formula  space group  method  result  measured
Ti5ON4  P6_3/mmc  r²SCAN  spread of the superconducting gap over the Fermi surface in r2SCAN, with any correction for spin-orbit coupling 39 %; London penetration depth without defects in r2SCAN, with any correction for spin-orbit coupling 59 nm; coherence length without defects in r2SCAN, with any correction for spin-orbit coupling 24 nm; product of λ and the phonons' mean square energy in r2SCAN, with any correction for spin-orbit coupling 1184 meV²; logarithmic mean energy of the phonons that couple in r2SCAN, with any correction for spin-orbit coupling 30.7 meV; depairing current density without defects 121 MA/cm²  -
Mg2SiO4  R-3  r2SCAN, at 300 K with vibrations  volume at 300 K with vibrations by r2SCAN 12.53 Å³ per atom  Mg2SiO4 (Pnma): volume = 10.37 Å³/atom (diffraction)